{"compound": "As2Fe2Sr", "space_group": "I4/mmm, tetragonal", "method": "vdW-DF-cx", "calculated bandgap energy [eV]": 0.00}
{"compound": "B4Li2O7", "space_group": "I41cd, tetragonal", "measured": "formation enthalpy = -3374.4 kJ/mol (tetragonal, 298 K)", "method": "r2SCAN meta-GGA", "E_form [eV per atom]": -2.58}
{"compound": "Al5Er3O12 garnet", "measured": "volume = 10.75 Å³/atom (295 K, diffraction)", "method": "revPBE", "atomic volume [Å^3/atom]": 11.1}
{"compound": "(NH4)6Sb4(SO4)3F12", "space_group": "P3", "measured": "a = 17.104, c = 7.543 Å (trigonal, single crystal, 298 K, X-ray diffraction)", "method": "r²SCAN+rVV10", "a-axis length [Å]": 16.797, "cell length c [Å]": 7.415}
{"compound": "rock-salt CTh", "space_group": "Fm-3m, cubic", "measured": "a = 5.346 Å (fcc)", "method": "optB88-vdW", "a-axis length [Å]": 5.356}
{"compound": "CsErSe3Zn", "space_group": "Cmcm, orthorhombic", "measured": "a = 4.117, b = 15.816, c = 10.857 Å (153 K, diffraction, on the paper's own axes)", "method": "r²SCAN+D3", "a-axis length [Å]": 4.094, "lattice parameter b [Å]": 15.843, "cell length c [Å]": 10.805}
{"compound": "orthorhombic Br3CsPb", "space_group": "Pnma, orthorhombic", "method": "MS2", "C33 [GPa]": 21.3, "C44 [GPa]": 5.7, "C66 [GPa]": 6.6}
{"compound": "kyawthuite (BiO4Sb)", "measured": "static permittivity = 19.3 (powder, microwave dielectric measurement)", "method": "revPBE+D3", "static dielectric constant": 23.5}
{"compound": "Hf3Si2", "space_group": "P4/mbm, tetragonal", "method": "r2SCAN meta-GGA", "energy of cohesion [eV per atom]": 6.53}
{"compound": "AlO8Te2V", "space_group": "P21/c, monoclinic", "measured": "a = 7.935 Å (298 K, X-ray diffraction, on the paper's own axes)", "method": "BEEF-vdW", "a-axis length [Å]": 8.419, "lattice parameter b [Å]": 4.898, "cell length c [Å]": 17.930, "crystallographic angle β [degrees]": 112.31}
{"compound": "pyrite-type MnTe2", "space_group": "Pa-3", "measured": "formation enthalpy = -125.6 kJ/mol", "method": "HSE06, corrected for spin-orbit coupling", "E_form [eV per atom]": -0.51}
{"compound": "stannite-type CoCu2S4Sn", "method": "vdW-DF3-opt2", "remark": "without LO-TO splitting", "ω_max(Γ) [cm^-1]": 323}